Computed values

Compound & Symmetry & Case & Method & Result & lab value \\
\hline
NaLaHf₂O₆ & No. 38 & - & DFT (PBE) & lattice parameter a 8.278 Å; b-axis length 5.768 Å; cell parameter along the c axis 5.835 Å; ρ 7.330 g/cm³; mean nearest-neighbour distance 2.141 Å & - \\
Co2ZrSi2 & I4/mmm & +1.5% uniaxial strain along [001] & DFT (PBEsol) & lattice parameter a 3.694 Å; cell parameter along the c axis 9.751 Å; ρ 6.620 g/cm³; mean nearest-neighbour distance 2.360 Å; d_min(Zr–first shell) 2.868 Å; maximum distance from Zr to its first-shell neighbors 3.059 Å & - \\
Ba₃TaTi₂O₉ & No. 65 & -1% uniaxial deformation along [001] & DFT (PBEsol) & lattice parameter a 5.687 Å; b-axis length 17.06 Å; cell parameter along the c axis 3.971 Å; ρ 7.179 g/cm³; mean nearest-neighbour distance 2.150 Å; d_min(Ti–first shell) 1.985 Å & - \\
Sr₂HfSnO₆ & No. 83 & - & DFT (PBEsol) & lattice parameter a 5.695 Å; cell parameter along the c axis 4.140 Å; ρ 7.031 g/cm³; mean nearest-neighbour distance 2.167 Å; d_min(Sr–first shell) 2.616 Å; maximum distance from Sr to its first-shell neighbors 2.847 Å & - \\
AlInN₂ & No. 6 & ordered Pm structure with 44% unlike-atom pairs & DFT (PBEsol) & lattice parameter a 5.361 Å; b-axis length 3.075 Å; cell parameter along the c axis 7.607 Å; ρ 6.747 g/cm³; mean nearest-neighbour distance 2.119 Å; lattice angle β of the conventional cell 90.05 ° & - \\
TlCu₄Se₃ & No. 123 & -2% uniaxial deformation along [001] & DFT (PBEsol) & lattice parameter a 3.865 Å; cell parameter along the c axis 9.898 Å; ρ 7.811 g/cm³; mean nearest-neighbour distance 2.534 Å; d_min(Tl–first shell) 3.333 Å; maximum distance from Tl to its first-shell neighbors 3.333 Å & unstrained TlCu4Se3 (P4/mmm): a = 3.975, c = 9.834 Å \\
In₂GaAlSe₆ & No. 187 & - & DFT (PBEsol) & lattice parameter a 4.171 Å; cell parameter along the c axis 16.12 Å; ρ 5.470 g/cm³; mean nearest-neighbour distance 2.565 Å; d_min(In–first shell) 2.791 Å; maximum distance from In to its first-shell neighbors 2.801 Å & - \\
CdZnCl₄ & No. 82 & - & DFT (PBEsol) & lattice parameter a 5.633 Å; cell parameter along the c axis 10.52 Å; ρ 3.180 g/cm³; mean nearest-neighbour distance 2.298 Å & - \\
BaPbZr₂O₆ & No. 25 & - & DFT (PBEsol) & lattice parameter a 4.171 Å; b-axis length 8.333 Å; cell parameter along the c axis 4.203 Å; ρ 7.080 g/cm³; mean nearest-neighbour distance 2.183 Å & - \\
NiGa2O4 & R3m & - & DFT (PBE) & lattice parameter a 5.942 Å; cell parameter along the c axis 14.57 Å; ρ 5.862 g/cm³; mean nearest-neighbour distance 1.958 Å; d_min(Ni–first shell) 1.950 Å; maximum distance from Ni to its first-shell neighbors 2.099 Å & - \\
MoReS₂Te₂ & No. 44 & +3% isotropic strain within the (001) plane & DFT (PBE) & lattice parameter a 7.279 Å; b-axis length 7.587 Å; cell parameter along the c axis 9.882 Å; ρ 7.321 g/cm³; mean nearest-neighbour distance 2.510 Å; d_min(S–first shell) 2.352 Å & - \\
TaPt₃S₆Se₂ & No. 10 & +1% isotropic strain within the (100) plane & PBE+D3(BJ) & lattice parameter a 5.157 Å; b-axis length 3.598 Å; cell parameter along the c axis 12.32 Å; ρ 8.109 g/cm³; mean nearest-neighbour distance 2.435 Å; d_min(Pt–first shell) 2.388 Å & - \\
TiReTe4 & P-6m2 & at 4 GPa & rev-vdW-DF2 & lattice parameter a 3.610 Å; cell parameter along the c axis 12.95 Å; ρ 8.458 g/cm³; mean nearest-neighbour distance 2.722 Å; average nearest-neighbor distance at the 6-coordinate Ti site 2.742 Å & - \\
In₂GaAl₃P₆ & No. 8 & +1% uniaxial deformation along [010] & DFT (PBEsol) & lattice parameter a 20.49 Å; b-axis length 3.999 Å; cell parameter along the c axis 6.839 Å; ρ 3.553 g/cm³; mean nearest-neighbour distance 2.390 Å; d_min(Ga–first shell) 2.336 Å & - \\
ScMnP & No. 109 & - & DFT (PBE) & lattice parameter a 3.724 Å; cell parameter along the c axis 41.71 Å & - \\
Re₃B & No. 63 & pressurized to 4 GPa & DFT (PBE) & lattice parameter a 2.892 Å; b-axis length 9.357 Å; cell parameter along the c axis 7.308 Å; ρ 19.12 g/cm³; mean nearest-neighbour distance 2.227 Å; d_min(Re–first shell) 2.213 Å & Re3B (Cmcm): a = 2.89, b = 9.313, c = 7.258 Å (diffraction, on the paper's own axes); Re3B (Cmcm) at ambient pressure: density 19.66 g/cm³ (X-ray density) \\